Simulation summary

Q: What does PBEsol give for Pt7Sn3 [C2/m]?
A: The volume is 17 Å³/atom.

Task: estimate the r2SCAN result for W2Si [Fddd].
Answer: volume 14 Å³/atom

Q: What does BEEF-vdW give for Cr3Si-type Nb3Rh?
A: The volume is 17 Å³/atom.
As measured, it has a volume of 16.73 Å³/atom (diffraction).

Q: What does HSE06 give for BaSr3Zn8Al2Sn6 [No. 42]?
A: The volume is 24 Å³/atom.

Task: estimate the r2SCAN result for Nb2Ga [I4/mmm].
Answer: volume 17 Å³/atom

Task: estimate the SevenNet-l3i5 (machine-learned potential) result for La2GeS5 [No. 55].
Answer: volume 22 Å³/atom
When La2GeS5 (P21/c) is measured, the volume is 23.47 Å³/atom (diffraction).

Q: What does MACE-MPA-0 (machine-learned potential) give for BaSrPd2P2 [No. 164]?
A: The volume is 23 Å³/atom.

Q: What does optB86b-vdW give for HfZr2AuN [P4/mmm]?
A: The volume is 17 Å³/atom.

Q: What does HSE06 give for SrCaAuO2Cl [No. 10]?
A: The volume is 21 Å³/atom.

Q: What does r2SCAN give for Zr3O4 [No. 69]?
A: The volume is 12 Å³/atom.

Task: estimate the PET-OMAD-S (machine-learned potential) result for W2S5O [I4/mmm].
Answer: volume 23 Å³/atom

Q: What does PBEsol give for Ta2Cu [No. 69]?
A: The volume is 16 Å³/atom.

Q: What does rev-vdW-DF2 give for Ti2PtS4Se2 [No. 8]?
A: The volume is 20 Å³/atom.

Task: estimate the r2SCAN result for ScIrGa [No. 189].
Answer: volume 17 Å³/atom

Task: estimate the r2SCAN+rVV10 result for MgSc2Sn2 [No. 127].
Answer: volume 23 Å³/atom

Q: What does PET-OMAD-S (machine-learned potential) give for BaAg5Zn2 [No. 71]?
A: The volume is 20 Å³/atom.

Q: What does r2SCAN give for Rb4Mg4BiAs3 [No. 107]?
A: The volume is 31 Å³/atom.

Q: What does r2SCAN+D3(BJ) give for GeGaSbSe [No. 156]?
A: The volume is 27 Å³/atom.

Q: What does MACE-MPA-0 (machine-learned potential) give for TaVN [No. 8]?
A: The volume is 12 Å³/atom.

Q: What does HSE06 give for Hf2Nb4C3 [No. 12]?
A: The volume is 15 Å³/atom.

Task: estimate the r2SCAN result for YSc3Pt4Ag4 [Cm].
Answer: volume 19 Å³/atom

Task: estimate the r2SCAN+SOC result for HfPt2Au [P4/mmm].
Answer: volume 17 Å³/atom

Q: What does PET-OMat-S+D3(BJ) (machine-learned potential) give for CrBr2 [P42/mnm]?
A: The volume is 26 Å³/atom.

Q: What does r2SCAN give for ZrSiC2 [No. 8]?
A: The volume is 13 Å³/atom.